PBE run on In₂Cu (space group No. 139) finished: crystallographic density D_x = 7.701 g/cm³, mean nearest-neighbour distance = 2.873 Å, cell length a = 3.165 Å, lattice parameter c = 12.63 Å, avg. NN distance at the In site (12 neighbors) = 3.184 Å
PBEsol run on MgScGaO₄ (space group No. 160), +3% (0001) biaxial strain finished: hole effective mass (harmonic mean over directions) = 1.393 m_0, energy relative to the unstrained structure = 16.32 meV/atom, mean in-plane stress (negative in compression) = 7.516 GPa
PET-MAD-S 1.6 (machine-learned potential) run on alpha-PbO2-type SnO₂ finished: atomic volume = 11.9 Å³/atom; vs lab value: SnO2 (P42/mnm): volume 11.91 Å³/atom (diffraction)
PBEsol run on WRuSi (space group No. 189) finished: lowest optical-branch frequency at the BZ center (negative for an imaginary mode) = 95.99 1/cm